## SrCuMnGe2 in C2
hybrid DFT (HSE06) results
remark: not the ground state
net moment: 0.76 μB per atom

## stannous oxide in P6$_{3}$mc
rev-vdW-DF2 results
volume: 19.4 Å³ per atom
measured: SnO (P4/nmm): volume 17.46 Å³/atom (diffraction)

## PbBaTeO$_{6}$ in P312
DFT (PBEsol) results
energy of formation: -1.61 eV per atom

## K2LaNb5O15 in P4/mbm, -3.6% biaxial strain in the (001) plane
AM05 results
hole mass (harmonic mean over directions): 3.544 m_e